PET-OMat-S (machine-learned potential) gives rhombohedral sodium azide a mean atomic volume of 15 Å³ per atom.
PBEsol predicts that trigonal TiTaN2 (space group P-3m1) has a mean atomic volume of 10 Å³ per atom.
PBE gives tetragonal Cu2Ge (space group P4/nmm) a mean atomic volume of 14 Å³ per atom.
LDA gives monoclinic Ba2Mg4SbAs3 (space group Cm) a mean atomic volume of 27 Å³ per atom.
PBEsol predicts that hcp Ru (space group P63/mmc) (at 9 GPa) has a mean atomic volume of 13 Å³ per atom. As measured, Ru (P63/mmc) at ambient pressure has a volume of 13.55 Å³/atom (diffraction).
PBE gives tetragonal Ta2GeSi3 (space group P4mm) a mean atomic volume of 15 Å³ per atom.
PBE gives rhombohedral Nb3W3Al2 (space group R32) a mean atomic volume of 17 Å³ per atom.
PET-OMat-S (machine-learned potential) predicts that tetragonal LaC2 (space group I4/mmm) (-1.2% biaxial strain in the (001) plane) has a mean atomic volume of 17 Å³ per atom. As measured, unstrained LaC2 (I4/mmm) has a volume of 16.95 Å³/atom (diffraction).